Calculated properties

TaNb3Mo3Al (R3, rhombohedral) by vdW-DF2 => cell volume per atom 17.9 Å^3/atom
BeCu2SiS4 (I-42m, tetragonal) by HSE06 hybrid DFT => cell volume per atom 16.8 Å^3/atom
Ta5Pt2 (I4/mmm, tetragonal) by DFT (PBEsol) => cell volume per atom 17.0 Å^3/atom
YPb2 (Cmcm, orthorhombic), under biaxial strain of -1.5% in the (100) plane by PET-MAD-S 1.6 (machine-learned potential) => cell volume per atom 28.2 Å^3/atom; vs observed: unstrained YPb2 (Cmcm): volume 27.77 Å³/atom (diffraction)
VZnBr4 (C2/m, monoclinic) by HSE06+D3(BJ) (remark: not the ground state) => cell volume per atom 24.4 Å^3/atom
CaYPtGa (Amm2, orthorhombic) by r²SCAN-L => cell volume per atom 23.5 Å^3/atom
C15 TaV2 by mBEEF => cell volume per atom 14.7 Å^3/atom; vs observed: volume 15.29 Å³/atom (diffraction)
CGeSi6 (Cm, monoclinic) by r2SCAN meta-GGA => cell volume per atom 17.6 Å^3/atom
BaHgPH (P4/nmm, tetragonal) by PET-MAD-S 1.6 (machine-learned potential) => cell volume per atom 22.1 Å^3/atom
PbO2 (C2/m, monoclinic) by r2SCAN meta-GGA => cell volume per atom 14.7 Å^3/atom; vs observed: PbO2 (P42/mnm): volume 13.87 Å³/atom (diffraction)
LuIn3GaN5 (R3m, rhombohedral) by r²SCAN+rVV10 => cell volume per atom 14.8 Å^3/atom
LaLuCu2O2Se2 (P4mm, tetragonal), under biaxial strain of +1% in the (100) plane by r²SCAN+D4 => cell volume per atom 17.0 Å^3/atom
ZrMo2SiC4 (P3m1, trigonal), under biaxial strain of +0.5% in the (10-10) plane by r2SCAN meta-GGA => cell volume per atom 13.0 Å^3/atom
Cd4Zn2SSe5 (P3m1, trigonal) by Stillinger-Weber (force field) => cell volume per atom 25.5 Å^3/atom
Ga2AlInAs3Sb (Cm, monoclinic), under biaxial strain of -1% in the (100) plane by PET-OMat-S (machine-learned potential) => cell volume per atom 26.2 Å^3/atom
Pd5InP (P4/mmm) by PET-OMat-S (machine-learned potential) => cell volume per atom 15.9 Å^3/atom